Computed values

Compound & Space group & Case & Theory & Remark & Result & measured \\
\hline
BiRh2 & Fm-3m, No. 225 & - & vdW-DF-cx & - & c44 29.33 GPa; Poisson's ratio (Hill) 0.402; speed of sound (longitudinal, polycrystalline) 3.888 km s⁻¹; transverse wave speed c_T in a polycrystalline solid 1.573 km s⁻¹; Θ_D (elastic) 195.7 K & - \\
Co2NiRh & Pmm2, No. 25 & [010] axis strained uniaxially by +1.2% & DFT (PBE) & - & lattice parameter along the a axis 2.588 Å; lattice constant b 4.184 Å; unit cell dimension c 4.412 Å; ρ 9.715 g/cm3; ⟨d_NN⟩ 2.522 Å; shortest Co–neighbor distance in the first coordination shell 2.496 Å & - \\
Co4Ni3Si4Ta & Pm, No. 6 & - & DFT (PBE) & - & density of electronic states g(E) within roughly 0.4 eV on either side of the Fermi level 0.766 states/eV per atom & - \\
ordered CdSe0.5Te0.5 & P3m1, No. 156 & - & DFT (PBE) & - & ΔE_f -0.52 eV/atom & - \\
ordered Cd0.75Zn0.25Te0.5Se0.5 & Amm2, No. 38 & -3.6% strain along [001], no Poisson relaxation & vdW-DF-cx & - & harmonic mean of the directional hole effective masses 0.192 m_0; E_strain 7.262 meV per atom; uniaxial tensile stress (negative in compression) -2.249 GPa & - \\
Mg2CdCaSe4 & Cm & +1% biaxial strain in the (001) plane & PBE+D3(BJ) & - & electron band mass 0.19 m_0 & - \\
C3Si & P-4m2, No. 115 & (001) in-plane biaxial strain of +2% & GFN1-xTB (tight binding) & - & E_strain 10.57 meV per atom; average in-plane stress (tensile positive) 10.02 GPa & - \\
Al4CuRu & P21/m, No. 11 & [001] axis strained uniaxially by +1.5% & PET-MAD-S 1.6 (machine-learned potential) & - & E_strain 1.514 meV per atom; uniaxial tensile stress (negative in compression) 2.122 GPa & - \\
ordered Ge0.75Si0.25 & P3m1, No. 156 & [0001] axis strained uniaxially by -0.5% & HSE06 hybrid DFT & - & calculated band-gap energy 0.58 eV & - \\
ordered Cd0.5Hg0.5Se & R3m, No. 160 & - & r2SCAN meta-GGA & - & lattice parameter along the a axis 4.364 Å; unit cell dimension c 21.32 Å; ρ 6.674 g/cm3; ⟨d_NN⟩ 2.666 Å; shortest Se–neighbor distance in the first coordination shell 2.660 Å; largest Se–ligand distance in the first coordination shell 2.681 Å & - \\
FeGa4 & Im-3m, No. 229 & - & DFT (PBE) & doubtful & density of electronic states g(E) within roughly 0.4 eV on either side of the Fermi level 0.747 states/eV per atom & - \\
AlBBaF2O3 & P-62c, No. 190 & - & PET-OMAD-S (machine-learned potential) & - & volume per atom 12.0 Å^3/atom & AlBBaF2O3 (P63/m): volume = 12.12 Å³/atom (diffraction) \\
Nb2S5 & Cmmm, No. 65 & - & SCAN & doubtful: it includes the strain energy of another functional's geometry & ΔE_f -0.70 eV/atom & - \\
Ba2NbO6Ti & P4/mmm, No. 123 & - & DFT-LDA & - & volume per atom 12.8 Å^3/atom & - \\
zinc blende CTa & - & - & DFT (PBEsol) & - & volume per atom 13.7 Å^3/atom & CTa (Fm-3m): volume = 11.04 Å³/atom (diffraction) \\
CrMnNi2As2 & P-62m & +1.5% biaxial strain in the (0001) plane & DFT (PBEsol) & - & lattice parameter along the a axis 6.188 Å; unit cell dimension c 7.024 Å; ρ 8.003 g/cm3; ⟨d_NN⟩ 2.392 Å; shortest Mn–neighbor distance in the first coordination shell 2.508 Å; largest Mn–ligand distance in the first coordination shell 2.800 Å & - \\
Cd2Ge & Fm-3m & - & DFT-LDA & - & volume per atom 22.0 Å^3/atom & - \\
Al4AsN3 & Cm & - & WC & doubtful: it includes the strain energy of another functional's geometry & ΔE_f -0.87 eV/atom & - \\
AlTi & P2/m, No. 10 & strained +3% in shear between [001] and [010] & rev-vdW-DF2 & - & density of electronic states g(E) within roughly 0.2 eV on either side of the Fermi level 0.702 states/eV per atom & - \\
In3Ni2 & P-3m1, No. 164 & (11-20) in-plane biaxial strain of +1% & optB86b-vdW & - & density of electronic states g(E) within roughly 0.2 eV on either side of the Fermi level 0.331 states/eV per atom & - \\
BrRb & Pm-3m, No. 221 & same cell size and shape as CsBr & HSE06@PBE & - & calculated direct gap E_g,dir 4.886 eV & unstrained BrRb (rocksalt, Fm-3m): band gap = 7.4 eV \\
ordered Ga0.75Al0.25P & P3m1, No. 156 & [0001] axis strained uniaxially by +1% & GW (G₀W₀@PBEsol) & - & calculated band-gap energy 2.03 eV & - \\
SnGeS4 & P3m1 & - & r2SCAN+D3(BJ) & - & electron band mass 0.40 m_0 & - \\
GeSe & - & two-dimensional structure & HSEsol & - & EA 3.29 eV & - \\